Sn4Hg2Se2STe3 (space group Pm) by HSE => mean distance from S to its 4 nearest neighbours 2.726 Å, mean distance from Se to its 4 nearest neighbours 2.902 Å
CoNiGe, thin (10-10)-oriented layer, ~11 Å thick, indexed on the ordered crystal's axes, outermost Co replaced by Pt by HSE => computed band gap 0.00 eV
Cu2ZnSnSSe3 (space group #1), Br at the S position, 1/4 substitution by HSE => computed gap between filled and empty levels 0.000 eV
Y2PtTe, thin (11-20)-oriented layer, ~10 Å thick, indexed on the ordered crystal's axes, outermost Pt replaced by Sn by DFT-LDA => density of states within about 0.2 eV of the Fermi level 0.780 states/eV per atom
PtAu3 (space group #25), Co at the Pt position, 1/8 substitution by r2SCAN+rVV10 => density of states within about 0.4 eV of the Fermi level 0.394 states/eV per atom, spin polarisation near the Fermi level -7.27 %, net spin moment of the cell 2.101 μB, largest spin moment on one atom 2.106 μB
LaY2In (space group I-4m2), (100) surface, 7.1 Å film by r2SCAN+SOC => work function 3.07 eV
Lu2C3N6 (space group #155), P at the N position, 1/24 substitution by HSE12 => computed widest gap near the Fermi level 4.405 eV, computed gap between filled and empty levels 4.405 eV
Pb2ZnSnSe2Te2 (space group P-1) by MACE-MPA-0 (machine-learned potential) (remark: doubtful: the cell and its end members may not have kept one structure) => energy of mixing from PbSnSeTe and PbZnSeTe in the P2/m structure 19.62 meV/atom
Ti4In3 (space group P63/m), (10-11) surface, 7.8 Å film by GGA-PBEsol => computed band gap 0.00 eV
LaB7C (space group #187) by WC => volume 14.4 Å³ per atom
indium(III) arsenate (space group #63), neutral vacancy on the In sublattice, 36-atom supercell by r2SCAN+D3(BJ) => net spin moment of the cell 1 μB, largest spin moment on one atom 0.697 μB
Mg6LaSc (space group #123), Nb at the Sc position, 1/4 substitution by GGA-PBEsol => substitution energy 1.83 eV
RuAgF6 (space group #163) by TM => largest spin moment on one atom 2.011 μB
Ta6FeIr (space group #200) by GGA-PBEsol => density of states within about 0.4 eV of the Fermi level 0.623 states/eV per atom, shear modulus (Hill average) 118.8 GPa, Young's modulus (Hill average) 307.4 GPa, elastic constant C11 493.3 GPa, elastic constant C12 124.5 GPa, elastic constant C44 87.93 GPa
Mg2PdBi (space group P4/mmm), neutral Pd-on-Mg antisite, 32-atom cell, from the pure elements by PET-MAD-S 1.6 (machine-learned potential) => formation energy 0.35 eV
Gd2Co7-type Y2Ni7 by r²SCAN => magnetic moment 0.20 μB per atom; vs measured: saturation moment per atom 0.06244 μB (3-layer polytype, polycrystal, 5 K, magnetisation to 9 T)
V5Mn6Si (space group #65), (010) face, d_slab = 12.0 Å by GGA-PBEsol (remark: doubtful) => computed band gap 0.00 eV
MgTi2C (space group #160), N at the C position, 1/7 substitution by BEEF-vdW (remark: doubtful: it includes the strain energy of another functional's geometry) => substitution energy -1.73 eV
V4PS8 (space group F-43m), In substituting for V, 1 in 8 by r²SCAN (remark: doubtful: it includes the strain energy of another functional's geometry) => substitution energy 1.55 eV
Ta3Ti2VC6 (space group P-1) by AM05 => density of states within about 0.4 eV of the Fermi level 0.355 states/eV per atom
cubic perovskite BaNbO3, N at the O position, 1/24 substitution by rMS-RPBEl => density of states within about 0.4 eV of the Fermi level 0.259 states/eV per atom
Hf3Zr3Zn2O2 (space group #8) by GGA-PBEsol => bulk modulus 152 GPa
Sb2SSeTe (space group #8), 2D sheet, thickness 1 layer by r2SCAN+D4 (remark: doubtful: it includes the strain energy of another functional's geometry) => formation energy -0.16 eV per atom
ZrTaIr2 (space group #123), (110) face, d_slab = 6.3 Å by optB88-vdW (remark: doubtful: it includes the strain energy of another functional's geometry) => surface energy 2.52 J/m²
MgCd5Y3Ag3 (space group #44) by DFT-LDA (remark: doubtful: it includes the strain energy of another functional's geometry) => energy of mixing from Mg2YAg and Cd2YAg in the F-43m structure 0.836 meV/atom
NbSi3C4 (space group Pm), neutral F interstitial, 32-atom cell, from the pure elements by GGA-PBEsol => formation energy -0.60 eV
KTlTe2 (space group #140), As at the Te position, 1/16 substitution by r2SCAN0 => computed widest gap near the Fermi level 1.670 eV, computed gap between filled and empty levels 1.670 eV, net spin moment of the cell 1 μB, largest spin moment on one atom 0.563 μB
Co5Pt7 (space group #8), Fe at the Co position (site 4 of 5), 1/15 substitution by PET-OMat-S (machine-learned potential) => substitution energy -0.26 eV
ZrCu5Al7 (space group C2), neutral Zr-on-Al antisite (next to 9 Al, 4 Cu and 1 Zr), 26-atom cell by r²SCAN => mean outward shift of the defect site's first shell of neighbours 0.050 Å, largest shift of a host atom 0.599 Å
Mn2Ir9Rh (space group #123), Zn at the Rh position, 1/4 substitution by r²SCAN => density of states within about 0.4 eV of the Fermi level 0.982 states/eV per atom, spin polarisation near the Fermi level 29.66 %, largest spin moment on one atom 3.418 μB
ordered Cd0.5Zn0.5S (space group #31), (100) face, d_slab = 7.9 Å by r²SCAN => surface energy 0.41 J/m²
PtSeO4 (space group #63) by r²SCAN => volume 12.0 Å³ per atom